Simulation summary

- HfSnGeSiO₈ (space group C2): r2SCAN (remark: doubtful: it includes the strain energy of another functional's geometry) formation enthalpy -2.44 eV per atom
- C14 TaCo2 (space group P63/mmc): PBE density of states N(E) averaged over approximately EF ± 0.4 eV 1.421 states/eV per atom, electron spin polarization in an energy window around EF -9.26 %, maximum local spin moment 0.712 Bohr magnetons
- monoclinic MoTe₂, nanosheet, number of layers: 1: rev-vdW-DF2 density of states N(E) averaged over approximately EF ± 0.2 eV 0.258 states/eV per atom
- CsCl-type FeAl: MACE-MPA-0 (machine-learned potential) formation enthalpy -0.32 eV per atom [measured: formation enthalpy = -50 kJ/mol (thermochemical measurement)]
- ZrTi4N5 (space group I4/m), (001) surface, 8.6 Å film: PBEsol γ_surf 1.48 J m⁻²
- In₂WO₆(001) slab (space group P4₂/mnm), 4.8 Å thick layer: PBE γ_surf 1.31 J m⁻²
- TaInS2 (space group P-6m2), (11-20) surface, 5.0 Å film: PBEsol (remark: doubtful) density of states N(E) averaged over approximately EF ± 0.2 eV 0.525 states/eV per atom
- Ge₃Si₃N₈ (space group P6̄), nitrogen-site sulfur (next to 3 Si), 1 of 16 replaced: LAK (remark: doubtful: it includes the strain energy of another functional's geometry) energy of substitution 5.19 eV